DFT results

When orthorhombic SrPdAuSi2 [F222, No. 22] is calculated with DFT-PBEsol, the volume per atom is 18.7 Å^3/atom.
We ran MACE-MPA-0 (machine-learned potential) on hexagonal ZrCu2Ge [P6_3/mmc, No. 194] and found that its volume per atom is 15.4 Å^3/atom.
We ran PET-MAD-S 1.6 (machine-learned potential) on cubic potassium zinc fluoride and found that its volume per atom is 13.2 Å^3/atom. As measured, it has a volume of 13.29 Å³/atom (diffraction).
We ran PET-OMat-S (machine-learned potential) on Al2In2AsSb3 [C2] and found that its volume per atom is 31.3 Å^3/atom.
When rhombohedral YAlO3 (yttrium orthoaluminate) [R-3c, No. 167] is calculated with r2SCAN+D3(BJ)-ATM, the volume per atom is 10.0 Å^3/atom. In the lab, YAlO3 (P63/mmc) shows a volume of 12.34 Å³/atom (diffraction).
We ran MACE-MPA-0 (machine-learned potential) on tetragonal ScZrRuCu [P4mm, No. 99] and found that its volume per atom is 17.3 Å^3/atom.
We ran MACE-MPA-0 (machine-learned potential) on hexagonal Mn2N (dimanganese nitride) [P6_3/mmc, No. 194] (+2.4% biaxial strain in the (0001) plane) and found that its volume per atom is 9.6 Å^3/atom.
When BaCuSn [P-6m2] is calculated with DFT-PBEsol, the volume per atom is 28.9 Å^3/atom.
We ran r2SCAN+SOC on NiRh2Zn3 [P4/mmm] and found that its volume per atom is 12.7 Å^3/atom.
When rhombohedral MgLu2GeO6 [R-3, No. 148] is calculated with DFT-r2SCAN, the volume per atom is 10.8 Å^3/atom.
When Cd3PBrI2 [Pm] (+1.5% uniaxial strain along [010]) is calculated with DFT-r2SCAN, the volume per atom is 35.7 Å^3/atom.
When rhombohedral Ba2LaNbO6 [R-3, No. 148] is calculated with mBEEF, the volume per atom is 16.2 Å^3/atom. In experiments on Ba2LaNbO6 (C2/m), the volume is 15.61 Å³/atom (300 K, diffraction).